Computed values

Task: estimate the optB86b-vdW result for 3R-tantalum disulfide (space group R3m).
Answer: volume per atom 19.4 Å³/atom
Experimentally, TaS2 (Fmm2) has a volume of 35.06 Å³/atom (diffraction).